Computed values

| formula | system | method | V/N [Å^3/atom] | experimental value |
|---|---|---|---|---|
| zinc-blende HgTe | (110) plane strained biaxially by +1.5% | r²SCAN | 36.1 | unstrained HgTe (F-43m): volume = 33.85 Å³/atom (diffraction) |